Calculated properties

At the PBEsol level, LiAgB2Te4 (I-4) shows an elastic-constant Debye temperature TD of 227.9 K. According to HSE06, W3Ir5 (Amm2) has an elastic-constant Debye temperature TD of 444.8 K. According to PET-MAD-S 1.6+D3(BJ) (machine-learned potential), K2CdThTe3S (Pm) has an elastic-constant Debye temperature TD of 172.0 K. At the PBEsol level, BaSrCa2As2O (I4mm) shows an elastic-constant Debye temperature TD of 319.2 K. At the PBEsol level, In5NP3As (Imm2) shows an elastic-constant Debye temperature TD of 281.8 K. According to PBEsol, Cd2AgGaTe4 (I-42m) has an elastic-constant Debye temperature TD of 172.1 K. At the SevenNet-l3i5 (machine-learned potential) level, K3Co2BiO6 (C2/m) (remark: not the ground state) shows an elastic-constant Debye temperature TD of 371.6 K. According to PET-MAD-S 1.6+D3(BJ) (machine-learned potential), Na2LiTlI4 (Cmmm) has an elastic-constant Debye temperature TD of 144.2 K. At the PBEsol level, ZrNbTi2Si4 (Pm) shows an elastic-constant Debye temperature TD of 585.2 K. According to MACE-MPA-0 (machine-learned potential), InGa3P3Sb (Pm) has an elastic-constant Debye temperature TD of 296.1 K. At the PBEsol level, Fr2PbCl4 (I4/mmm) shows an elastic-constant Debye temperature TD of 117.4 K. According to PBEsol, MgIn2GeN4 (I-42m) has an elastic-constant Debye temperature TD of 465.5 K. At the PBEsol level, PbTiO3 (P21/m) shows an elastic-constant Debye temperature TD of 294.4 K. Measurements on PbTiO3 (P4mm) find a Debye temperature of 337 K (polycrystal, calorimetric, specific heat). According to PET-OMAD-S (machine-learned potential), RuAl (P4/mmm) has an elastic-constant Debye temperature TD of 492.0 K. At the Stillinger-Weber (force field) level, Zn3STe2 (Cc) shows an elastic-constant Debye temperature TD of 280.1 K. According to PBEsol, La2Rh4ZnIn5 (Cmmm) has an elastic-constant Debye temperature TD of 241.8 K. According to GFN1-xTB (tight binding), Al4GaAs5 (Imm2) has an elastic-constant Debye temperature TD of 309.5 K. At the PBEsol level, MgY2Cd (P4mm) shows an elastic-constant Debye temperature TD of 254.4 K. According to PET-OMAD-S (machine-learned potential), GaAl3PAs3 (Pm) has an elastic-constant Debye temperature TD of 369.9 K. According to PBEsol, Mg3ZnSe2Te2 (Amm2) has an elastic-constant Debye temperature TD of 211.2 K. At the BLYP level, Pb3Si (Pmma) shows an elastic-constant Debye temperature TD of 124.5 K. According to PBEsol, CaHfSe3 (P-1) has an elastic-constant Debye temperature TD of 204.1 K. At the PBEsol level, Ca3Cu2O5 (Immm) shows an elastic-constant Debye temperature TD of 564.0 K. At the HSE06 level, Ca4P2ClI (R-3m) shows an elastic-constant Debye temperature TD of 299.0 K. According to rVV10, Ti2HgCl4 (C2/m) has an elastic-constant Debye temperature TD of 178.6 K. At the PBEsol level, SrLa2S2H4 (I4/mmm) shows an elastic-constant Debye temperature TD of 394.8 K. At the PBEsol level, Li2H4O2BrI (Pmm2) shows an elastic-constant Debye temperature TD of 274.4 K. At the PBEsol level, HfTiWSi6 (P2) shows an elastic-constant Debye temperature TD of 579.6 K. At the HSE06 level, CrAlGa3 (R-3m) shows an elastic-constant Debye temperature TD of 472.6 K. At the PBEsol level, Ga3BAs2Sb2 (Pmm2) shows an elastic-constant Debye temperature TD of 307.1 K. According to MACE-MPA-0 (machine-learned potential), SrInGaSe4 (I222) has an elastic-constant Debye temperature TD of 194.8 K. At the PBEsol level, Ga7NAs6 (R3) shows an elastic-constant Debye temperature TD of 351.6 K.